crystal	space group	system	functional	remark	result
AgPtPS2	Cmc21	-	HSE	-	E_f -0.44 eV per atom
Pd1 S6 Ta2	No. 12	(20-1) facet	r2SCAN+rVV10	-	surface formation energy 0.19 J m⁻²
Fe1 Ti63	No. 42	-	r²SCAN	-	E_f 0.02 eV per atom
Al2 As1 Mn2	No. 12	-	r²SCAN	-	E_f -0.13 eV per atom
O4 Sn1 Zr1	No. 13	-	derived from HSE06, and from the study of self-trapping (r2SCAN, with the carrier's self-interaction removed), with any spin-orbit correction	-	computed band gap (including any spin-orbit correction) minus the self-trapped hole level depth 3.36 eV
rhombohedral perovskite BiAlO3	-	-	derived from r2SCAN, and from the RPA on the lowest face (on RPBE's orbitals, with r2SCAN's relaxation)	-	Griffith fracture toughness (RPA) 0.563 MPa √m
Au3 Ga2 Pt1	No. 36	-	r²SCAN	-	magnetic moment 0.00 μB/atom
alpha-NaAlO2	R-3m	-	r2SCAN+rVV10	-	interband spacing to the next-higher band at the electron band edge 3.54 eV; minimum VB1–VB2 splitting over states near the VBM 0.00 eV; effective hole mass m_h* along the direction of smallest mass 2.00 m_e; effective hole mass m_h* along the direction of largest mass 4.07 m_e; energy separation between the VBM and the opposite-spin valence band edge 0.00 eV; energy separation to the next band at the valence band maximum 0.20 eV
O6 Sc1 Sr2 Ta1	No. 14	-	HSE	-	E_f -3.32 eV per atom
O8 Si1 Zr3	No. 121	-	r2SCAN+rVV10	-	elongation of the Wulff shape 1; particle flatness (Wulff model) 1.08; percentage area of the main crystallographic form in the equilibrium habit 30 %; area-weighted mean surface energy from the Wulff construction 1.77 J m⁻²; nanoparticle formation energy (size 5 nm) -3.455 eV per atom; sphericity of the Wulff shape 0.96
Nb1 O4 Tl3	No. 173	-	r²SCAN	-	magnetic moment 0.00 μB/atom
Cu1 Ge1 N1 O1	No. 26	(011) facet	r2SCAN+rVV10	may be polar	surface formation energy 1.16 J m⁻²
Si3 Sr2 Zn5	No. 99	(113) facet	r²SCAN	-	surface formation energy 1.00 J m⁻²
Mg2 S3 Zn1	No. 36	-	a hybrid's calculation of manganese's light (HSE06 ΔSCF on r2SCAN+U's structure, scaled to measurement)	-	Mn²⁺ emission energy 2.215 eV
Ag1 In3 Sb2 Te2	No. 115	-	r²SCAN	-	E_f -0.30 eV per atom
PrGaO3	Pnma	-	HSE	4f levels left out	computed band gap 5.52 eV
Hg4 Se4 Te1 Zn1	No. 119	-	r2SCAN+rVV10	-	area fraction of {001} facets in the Wulff shape 22.4 %
Os2Ir	Cmcm	-	r²SCAN	-	E_ad of H using r²SCAN -0.57 eV; E_ad of S using r²SCAN -2.19 eV; r2SCAN adsorption energy of H relative to that of S 1.62 eV
Pd1 Ru1 Zr4	No. 97	(101) facet	r²SCAN	-	surface formation energy 1.76 J m⁻²
Al1 Co2	No. 123	-	r²SCAN	-	maximum atomic magnetic moment μ_max 2.17 μB; magnetic polarization J 0.85 T; unsigned degree of spin polarisation at E_F 40 %; ferromagnetic stabilization energy relative to the lowest competing magnetic order 23 meV per magnetic atom
Ti9O2N4	P-3c1	-	r²SCAN	-	volumetric mass density 5.17 g cm⁻³; formation energy with respect to competing phases 42 meV atom⁻¹; cohesive energy of the solid 6.31 eV per atom; total density of states (TDOS) at E_F 0.42 per eV per atom
Mg4Zr	C2/m	-	r²SCAN	-	area-weighted mean surface energy from the Wulff construction 0.96 J m⁻²; percentage area of the main crystallographic form in the equilibrium habit 21.7 %; particle flatness (Wulff model) 1.11; elongation of the Wulff shape 1.08; sphericity of the Wulff shape 0.93; nanoparticle formation energy (size 5 nm) 0.171 eV per atom
Zn15Ge16AsP32	I-4	no spin	r²SCAN	-	volumetric mass density 4.14 g cm⁻³; cohesive energy of the solid 3.28 eV per atom; total density of states (TDOS) at E_F 0.112 per eV per atom
AlSbO4	Pbcn	-	r²SCAN	-	E_f -2.30 eV per atom
Cu3 Ga1	No. 194	(0001) facet	RPA, on RPBE's structures	relaxed again to a volume 9% larger than its try's	CO adsorption energy E_ads calculated within the random-phase approximation (RPA) -0.19 eV
S4 Sc1 Ta2	No. 44	-	r²SCAN	-	E_f -1.48 eV per atom
Si3 W5	No. 140	-	DFT-LDA	-	magnetic moment 0.00 μB/atom
MgPd5Ag2	I4/mmm	(112) surface	r²SCAN	-	surface formation energy 1.43 J m⁻²
O4 Pa1 Sr2	No. 55	-	HSE	-	computed direct gap E_g^dir 1.16 eV
Cu5 La2 Pd1	No. 63	-	r²SCAN	-	mean atomic volume 18.4 Å^3/atom
Zr2Ni3Ge4	Cmce	-	r²SCAN	-	mean atomic volume 14.7 Å^3/atom
B2 Nb1 Zr1	No. 38	(001) facet	r²SCAN	-	E_ad of H using r²SCAN -1.02 eV